Calculated properties

MACE-MPA-0 (machine-learned potential) gives orthorhombic TaNbV2Ni12 (Fmm2) a polycrystalline transverse sound velocity of 3.004 km/s and a θ_D from the mean sound velocity of 439.1 K.
EAM (force field) gives orthorhombic Fe3Ni2Pd3 (Cmmm) a polycrystalline transverse sound velocity of 2.152 km/s and a θ_D from the mean sound velocity of 308.4 K.
MACE-MPA-0 (machine-learned potential) predicts that cubic Nb4Co4SiGe3 (P-43m) has a polycrystalline transverse sound velocity of 3.259 km/s and a θ_D from the mean sound velocity of 434.5 K.
MACE-MPA-0 (machine-learned potential) gives orthorhombic Li9SiGe2 (Immm) a polycrystalline transverse sound velocity of 2.994 km/s and a θ_D from the mean sound velocity of 399.6 K.
MACE-MPA-0 (machine-learned potential) gives cubic Y3LuNi16Cd4 (P-43m) a polycrystalline transverse sound velocity of 2.566 km/s and a θ_D from the mean sound velocity of 350.1 K.
SevenNet-l3i5 (machine-learned potential) predicts that orthorhombic NiPt2Ag5 (Cmmm) has a polycrystalline transverse sound velocity of 1.570 km/s and a θ_D from the mean sound velocity of 207.5 K.
PET-OMAD-S (machine-learned potential) predicts that monoclinic TlIn7Te4 (Cm) has a polycrystalline transverse sound velocity of 1.232 km/s and a θ_D from the mean sound velocity of 131.8 K.
MACE-MPA-0 (machine-learned potential) gives orthorhombic ZnCd7S2Se4Te2 (Imm2) a polycrystalline transverse sound velocity of 1.659 km/s and a θ_D from the mean sound velocity of 178.6 K.
SevenNet-l3i5 (machine-learned potential) predicts that orthorhombic Ta3Nb2Au (Cmmm) has a polycrystalline transverse sound velocity of 1.310 km/s and a θ_D from the mean sound velocity of 168.5 K.
GGA-PBEsol gives orthorhombic Rb2PdBr2ClI (Amm2) a polycrystalline transverse sound velocity of 1.296 km/s and a θ_D from the mean sound velocity of 128.8 K.
SevenNet-l3i5 (machine-learned potential) gives orthorhombic Zr3Rh2PdAlIn2 (Amm2) a polycrystalline transverse sound velocity of 1.480 km/s and a θ_D from the mean sound velocity of 186.6 K.
EAM (force field) predicts that monoclinic Pd2Cu3Ag2 (Cm) has a polycrystalline transverse sound velocity of 1.822 km/s and a θ_D from the mean sound velocity of 252.1 K.
PET-OMAD-S (machine-learned potential) gives monoclinic Y4Si5Ge (C2/m) a polycrystalline transverse sound velocity of 3.428 km/s and a θ_D from the mean sound velocity of 418.0 K.
PET-OMat-S (machine-learned potential) predicts that monoclinic Cu2B2S2TeSe (C2) has a polycrystalline transverse sound velocity of 2.932 km/s and a θ_D from the mean sound velocity of 380.9 K.
MACE-MPA-0 (machine-learned potential) gives monoclinic Ca3Y3P3TeS2 (Cm) a polycrystalline transverse sound velocity of 3.357 km/s and a θ_D from the mean sound velocity of 379.5 K.
HSE predicts that orthorhombic CsRbLi2Cd2Te4 (C222) has a polycrystalline transverse sound velocity of 1.460 km/s and a θ_D from the mean sound velocity of 149.6 K.
r²SCAN gives cubic YScIr6B (F-43m) a polycrystalline transverse sound velocity of 2.868 km/s and a θ_D from the mean sound velocity of 387.2 K.
GGA-PBEsol predicts that trigonal BaSr5N3H3 (P31m) has a polycrystalline transverse sound velocity of 2.343 km/s and a θ_D from the mean sound velocity of 288.1 K.
r²SCAN predicts that MgZnGaPN4 (Pc) has a polycrystalline transverse sound velocity of 4.591 km/s and a θ_D from the mean sound velocity of 688.4 K.
GGA-PBEsol gives monoclinic SrCO3 (strontium carbonate) (P2_1/m) a polycrystalline transverse sound velocity of 2.723 km/s and a θ_D from the mean sound velocity of 383.4 K. In the lab, SrCO3 (Pnma) shows a transverse speed of sound of 2.8 km/s (isotropic average from Brillouin elastic constants).
GGA-PBEsol predicts that orthorhombic Na2LiLu3Rh3Sb3 (Imm2) has a polycrystalline transverse sound velocity of 2.280 km/s and a θ_D from the mean sound velocity of 288.6 K.
SevenNet-0 (machine-learned potential) predicts that monoclinic CuHg2GaTeS3 (Cm) has a polycrystalline transverse sound velocity of 1.506 km/s and a θ_D from the mean sound velocity of 172.7 K.
HSE gives orthorhombic LaPtAu3 (Imm2) a polycrystalline transverse sound velocity of 0.971 km/s and a θ_D from the mean sound velocity of 119.0 K.
PET-OMat-S (machine-learned potential) predicts that monoclinic Ba4PdRh7Cd4 (Cm) has a polycrystalline transverse sound velocity of 1.347 km/s and a θ_D from the mean sound velocity of 150.9 K.